VMnB2 in Cc; r2SCAN; volume: 9 Å³ per atom
B2O3 in R-3c, No. 167; r2SCAN+rVV10; volume: 10 Å³ per atom; vs measured: B2O3 (P3121): volume 9.05 Å³/atom (diffraction)
PtPdTmEr in F-43m, No. 216; PBE (remark: 4f levels left out); calculated band gap: 0.0 eV
MnKO2 in Pnma, No. 62; r2SCAN+U+rVV10; volume: 13 Å³ per atom
Mn2LuC2 in P-3m1, No. 164; r2SCAN; formation energy: -0.3 eV per atom
MnNi2As in Fm-3m; r2SCAN; magnetic moment: 1.1 μB per atom
Ag4P2O7 in Cm, No. 8; r2SCAN; density: 5.20 g/cm³; energy above competing phases: 25 meV/atom; cohesive energy: 4.32 eV/atom; vs measured: Ag4P2O7 (phase not stated): density 5.306 g/cm³ (280.7 K)
Mg2CoH7 in Fm-3m; PBE; magnetic moment: 0.0 μB per atom
IrBiBa2O6 in R-3, No. 148; PBE; volume: 16 Å³ per atom
CaNi4B in P6/mmm; PBE; formation energy: -0.3 eV per atom
TlAc2CuSe4 in Cmcm; r2SCAN+rVV10; volume: 31 Å³ per atom
Si2H5Cl2 in P1, No. 1; r2SCAN+D4; formation energy: -0.3 eV per atom